DFT-PBE gives RuNbO4 (ruthenium niobium oxide) (No. 65) ((001) in-plane biaxial strain of +2%) a net moment of 0.16 μB per atom.

DFT (LDA) gives BaFe2S4 (barium iron sulfide) (No. 182) a net moment of 0.00 μB per atom.

rVV10 predicts that CdCl2-type CoCl2 (R-3m) (+1.6% uniaxial strain along [11-20]) has a net moment of 1.00 μB per atom.

r2SCAN+rVV10 gives the Sc-Mn-Co compound ScMnCo (No. 38) ((100) in-plane biaxial strain of +2%) a net moment of 1.10 μB per atom.

Measurements on MnPt3 (Cu3Au type, Pm-3m) at ambient pressure find a saturation moment per atom of 1.03 μB (77 K). DFT-PBEsol predicts that L12 MnPt3 (No. 221) (pressure: 6 GPa) has a net moment of 1.04 μB per atom.

Experiment gives Fe2NiSi (inverse Heusler, Hg2CuTi type, F-43m) at ambient pressure a saturation moment per atom of 1.025 μB (SQUID magnetometry). DFT (LDA) gives inverse Heusler Fe2NiSi (pressure: 20 GPa) a net moment of 0.93 μB per atom.

When Ni0.75Pd0.25 (alloy, Fm-3m) is measured, the saturation moment per atom is 0.59 μB. DFT (r2SCAN) gives the Ni-Pd compound Ni3Pd (No. 187) a net moment of 0.67 μB per atom.

DFT-PBEsol gives the Mn-Co-Ni compound MnCoNi2 (No. 47) (uniaxially strained by -3% along [100]) a net moment of 0.00 μB per atom.

DFT-PBE predicts that BaCaMn2Bi4 (P4mm) (+1% biaxial strain in the (100) plane) (remark: not the ground state) has a net moment of 1.00 μB per atom.

TASK gives K2NiO2 (potassium nickel oxide) (No. 139) a net moment of 0.40 μB per atom.

DFT-PBE gives the Pd-Ni-Cd compound Pd2NiCd (No. 25) a net moment of 0.08 μB per atom.

DFT-PBEsol predicts that Hf2RuTiO8 (hafnium ruthenium titanium oxide) (No. 21) has a net moment of 0.17 μB per atom.

MS2 gives the Rh-Co compound RhCo (No. 187) a net moment of 1.30 μB per atom.

DFT-PBE predicts that NiCo5Pd2 (P3m1) (+3% biaxial strain in the (0001) plane, other dimensions held) has a net moment of 1.21 μB per atom.

DFT-PBE predicts that an atomically thin sheet of iron thiogallate (remark: not the ground state) has a net moment of 0.54 μB per atom.

DFT (r2SCAN) predicts that the Ta-Co compound TaCo2 (No. 227) ((111) in-plane biaxial strain of -1%) has a net moment of 0.98 μB per atom.

DFT-PBEsol gives Ca3Cu2FeO6 (calcium copper iron oxide) (No. 123) ((001) in-plane biaxial strain of +1.5%) a net moment of 0.28 μB per atom.

r2SCAN+rVV10 gives TiCrN2 (titanium chromium nitride) (No. 123) (+2.4% biaxial strain parallel to (110), zero out-of-plane strain) a net moment of 0.65 μB per atom.

DFT-PBE predicts that TaNiSi (tantalum nickel silicide) (No. 62) has a net moment of 0.00 μB per atom.

DFT-PBEsol gives the Mn-Zn-Al compound Mn2ZnAl (No. 123) (+1.6% axial strain along [001] at fixed cross-section) a net moment of 1.27 μB per atom.

In experiments on unstrained NiMnSb (C1b, F-43m), the saturation moment per atom is 1.28 μB. TPSS gives half-Heusler NiMnSb (No. 216) (uniaxially strained by -1.2% along [001]) a net moment of 1.33 μB per atom.

Experiment gives BaRuO3 (3C cubic perovskite, Pm-3m) at ambient pressure a saturation moment per atom of 0.16 μB. DFT-PBE gives cubic barium ruthenate (pressure: 6 GPa) a net moment of 0.24 μB per atom.

DFT (LDA) gives AgAuReCl6 (R3) a net moment of 0.33 μB per atom.

DFT-PBEsol predicts that TiP (P63/mmc) has a net moment of 0.10 μB per atom.